Within r2SCAN, PbSi3Ge4 (Cm) is found to have a V/N of 23.5 Å^3/atom. Within PBEsol, CdHgZn2Te4 (I-4, #82) (+0.75% axial strain in the [110] direction) is found to have a V/N of 31.0 Å^3/atom. Within optB88-vdW, AlGa2N3 (Fmm2) is found to have a V/N of 13.3 Å^3/atom. Ti3NbO8 (P2/m, #10) (-1.5% equibiaxial strain in (100)) was studied in rVV10, where its V/N equals 11.0 Å^3/atom. LiPSe2 (Cc, #9) was studied in PBE+D3(BJ), where its V/N equals 19.7 Å^3/atom. FeCo6Pt7 (P4/mmm) (-1% biaxial strain in the (001) plane) was studied in EAM (force field), where its V/N equals 12.8 Å^3/atom. Within revPBE, CdZnO2 (P3m1, #156) (pressure: 10 GPa) is found to have a V/N of 13.6 Å^3/atom. Within PBEsol, LiTi8O13 (R-3, #148) (pressure: 2 GPa) is found to have a V/N of 10.6 Å^3/atom. PbGe4 (I-4m2, #119) was studied in PW91, where its V/N equals 27.8 Å^3/atom. Cu2TiSnO6 (R3) was studied in PBE (remark: doubtful), where its V/N equals 11.2 Å^3/atom. SrHfP2 (R-3m, #166) (pressure: 1.5 GPa) was studied in SevenNet-l3i5 (machine-learned potential), where its V/N equals 22.5 Å^3/atom. Within PET-OMat-S (machine-learned potential), Be12V (I4/mmm, #139) (-1% equibiaxial strain in (001)) is found to have a V/N of 8.2 Å^3/atom. InBPSb (R3m, #160) was studied in PBEsol, where its V/N equals 21.5 Å^3/atom. Ti4Rh5Ni (P4/mmm, #123) was studied in PBEsol, where its V/N equals 14.0 Å^3/atom. Within PBEsol, antimony tetroxide (I41/amd, #141) is found to have a V/N of 15.4 Å^3/atom. When SbO2 (Pna21) is measured, the volume is 12.90 Å³/atom (diffraction). TiMo2ReS8 (Imm2) (+1% uniaxial strain along [100]) was studied in GFN1-xTB (tight binding) (remark: doubtful: it relaxed to a cell whose proportions differ from the given one's by over 8%), where its V/N equals 17.2 Å^3/atom.